Volume, by material and method

FeC6H2O4N2·2H2O (P-1)
- calculated, r²SCAN+rVV10: 9.1 Å³/atom
- measured: 9.85 Å³/atom (293 K, diffraction)

beta-NiZn (Pm-3m)
- calculated, PBEsol: 11.47 Å³/atom
- calculated, r2SCAN: 11.57 Å³/atom
- calculated, PBE: 12.06 Å³/atom
- measured: 12.30 Å³/atom (diffraction)

C8H2O3Cl2 (C2/c)
- calculated, r²SCAN+rVV10: 12.31 Å³/atom
- measured: 13.32 Å³/atom (297 K, diffraction)

C2H6OSe (P-1)
- calculated, r²SCAN+D4: 9.64 Å³/atom
- calculated, r²SCAN+rVV10: 9.44 Å³/atom
- measured: 10.06 Å³/atom (173 K, diffraction)

C8H7Cl2N3S (P-1)
- calculated, r²SCAN+rVV10: 11.89 Å³/atom
- measured: 12.18 Å³/atom (113 K, diffraction)

C5H7CdCl2NO2 (P212121)
- calculated, r²SCAN+rVV10: 12.11 Å³/atom
- measured: 12.53 Å³/atom (268 K, diffraction)

SmAu3Al7 (R-3c)
- calculated, r2SCAN: 18.04 Å³/atom
- measured: 17.86 Å³/atom (diffraction)

Gd2Mo3O12 (Pba2)
- calculated, r2SCAN: 17.11 Å³/atom
- calculated, r²SCAN+U: 17.13 Å³/atom
- measured: 17.03 Å³/atom (diffraction)

Sm (R-3m)
- calculated, MACE-MPA-0 (machine-learned potential): 33.88 Å³/atom
- calculated, PBE: 38.43 Å³/atom
- measured: 33.12 Å³/atom (diffraction)

Dy2O2Te (I4/mmm)
- calculated, PBE: 19.81 Å³/atom
- calculated, HSE06: 19.03 Å³/atom
- calculated, r2SCAN: 19.03 Å³/atom
- measured: 19.09 Å³/atom (diffraction)

BaCu3V2O8(OH)2 (C2/m)
- calculated, r2SCAN: 11.63 Å³/atom
- calculated, PBEsol: 11.52 Å³/atom
- calculated, PBE: 12.01 Å³/atom
- measured: 11.64 Å³/atom (diffraction)

AgZnPO4 (P21/c)
- calculated, r2SCAN: 14.03 Å³/atom
- measured: 14.08 Å³/atom (296 K, diffraction)

C4H5N3S (P21/c)
- calculated, r²SCAN+rVV10: 10.63 Å³/atom
- measured: 11.17 Å³/atom (150 K, diffraction)

Nd3FeGaSe7 (P63)
- calculated, r2SCAN: 24.97 Å³/atom
- calculated, PBE: 25.1 Å³/atom
- measured: 24.27 Å³/atom (293 K, diffraction)

C5H6O3 (P212121)
- calculated, r²SCAN+rVV10: 8.6 Å³/atom
- measured: 9.58 Å³/atom (240 K, diffraction)

NaBaEuSi3O9 (P212121)
- calculated, r2SCAN: 13.55 Å³/atom
- measured: 13.52 Å³/atom (293 K, diffraction)